First-principles data

cubic ordered K0.75Rb0.25CdCl3 [Im-3m] was studied in RPBE (remark: doubtful: it includes the strain energy of another functional's geometry), where its ΔE_mix vs. Pm-3m RbCdCl3 and Pm-3m KCdCl3 equals -0.030 meV per atom.

Within DFT-PBEsol, a tetragonal AgCuSn(001) slab [I4/mmm] (d_slab = 19.2 Å) is found to have a vacuum work function of 4.32 eV.

The (110) surface of inverse Heusler Mn2CoSi [F-43m] (6.0 Å film) was studied in SevenNet-l3i5 (machine-learned potential), where its surface energy equals 2.00 J/m².

a face-centered tetragonal In(001) slab (d_slab = 4.6 Å) was studied in optB88-vdW, where its surface energy equals 0.55 J/m². Experiment gives In (I4/mmm) a mean surface energy of 0.674 J/m² (high temperature, near melting point).

Within DFT-PBEsol, a MnP-type NiSi(100) slab (d_slab = 7.8 Å) is found to have a DOS within ~0.2 eV of EF of 0.563 states/eV per atom.

Within DFT-PBEsol, a rhombohedral HfSiC2(11-20) slab [R3m] (d_slab = 4.9 Å) is found to have an E_vac − E_VBM of 3.76 eV.

The (110) surface of zinc-blende SnC [F-43m] (3.6 Å film, hydrogen-capped) was studied in DFT-PBEsol, where its electron affinity (EA) equals 2.07 eV.

a zinc blende Si0.5Ge0.5(110) slab (H-terminated 17.6 Å slab) was studied in HSE06@PBE, where its electron affinity (EA) equals 3.33 eV.

Within DFT-PBEsol, orthorhombic WRuO4 [Cmmm] is found to have a lattice parameter a of 6.771 Å, a lattice constant b of 6.850 Å, a lattice constant c of 2.779 Å, a D_calc of 8.991 g/cm^3, an average nearest-neighbor distance of 1.959 Å and a shortest interatomic contact of 1.928 Å.

rhombohedral Sc2O3 [R-3c] was studied in DFT-PBEsol, where its bulk modulus equals 187 GPa. When Sc2O3 (Ia-3) is measured, the bulk modulus is 198 GPa (single crystal, equation of state).

A neutral Cu vacancy (next to 4 Al and 4 Cu) in NiCu2Al [F-43m] (32-atom cell, from the pure elements) was studied in DFT-PBEsol, where its defect formation energy equals 0.57 eV.

Within DFT (LDA), a substitutional N impurity at the O site (N_O) (site 2 of 4) in orthorhombic CdSn5O6 [Pmm2] (doped with 8.33% nitrogen) is found to have a DOS within ~0.4 eV of EF of 0.122 states/eV per atom.

Within DFT-PBEsol, trigonal ordered Si1.5Sn0.5C [P3m1] is found to have a DOS within ~0.2 eV of EF of 0.098 states/eV per atom.

Within DFT (LDA), an alpha-SnS(010) slab [Pnma] (d_slab = 4.0 Å) is found to have an electron affinity (EA) of 4.21 eV. Experimentally, SnS (Pnma) has an electron affinity of 3.65 eV (single crystal, 300 K, XPS and IPES).

monoclinic Pt2BiP3 [P2_1] was studied in DFT-PBEsol, where its D_calc equals 10.81 g/cm^3, its average nearest-neighbor distance equals 2.357 Å, its lattice parameter a equals 5.966 Å, its lattice constant b equals 5.959 Å, its lattice constant c equals 5.990 Å and its β (conventional cell) equals 93.09 deg.

tetragonal SrTiO3 was studied in DFT-r2SCAN (remark: doubtful), where its directional harmonic mean hole mass ⟨1/mh*⟩⁻¹ equals 1.301 m0.